Computed values

When FeNi (alloy, Fm-3m) is measured, the ordered moment is 2.6 μB (for Fe, neutron diffuse scattering). WC gives L10 FeNi (P4/mmm) a density of states within about 0.4 eV of the Fermi level of 0.810 states/eV per atom, a spin polarisation near the Fermi level of -21.77 % and a largest spin moment on one atom of 2.519 μB.

PBE gives Co3CuNi4 (P3m1, no. 156) a density of states within about 0.4 eV of the Fermi level of 1.087 states/eV per atom, a spin polarisation near the Fermi level of -68.32 % and a largest spin moment on one atom of 1.772 μB.

r2SCAN gives CsCl-type ruthenium monoaluminide a density of states within about 0.4 eV of the Fermi level of 0.698 states/eV per atom.

rev-vdW-DF2 predicts that ordered Ta0.6Nb0.4C (C2/m, no. 12) has a density of states within about 0.4 eV of the Fermi level of 0.341 states/eV per atom.

PBEsol gives an antimony substitutional on niobium (Sb(Nb)) in N2NbV (Pmm2, no. 25) (25% Sb doping) (remark: doubtful: the average over energy may be far from the value at the Fermi level itself, and can even change the other way) a density of states within about 0.4 eV of the Fermi level of 0.213 states/eV per atom.

PBE gives ordered TiMo0.75W0.25CN (P3m1, no. 156) a density of states within about 0.4 eV of the Fermi level of 0.340 states/eV per atom, a spin polarisation near the Fermi level of -1.10 %, a largest spin moment on one atom of 0.551 μB and an energy of mixing from TiWCN and TiMoCN in the P3m1 structure of -0.733 meV/atom.

r2SCAN predicts that Al4CuRu (I422, no. 97) has a density of states within about 0.4 eV of the Fermi level of 0.451 states/eV per atom.

SCAN gives a germanium substitutional on silicon (Ge(Si)) (site 2 of 2) in ordered Co2Hf0.5Zr0.5Si2 (P4/mmm, no. 123) (25% Ge doping) a density of states within about 0.4 eV of the Fermi level of 0.488 states/eV per atom.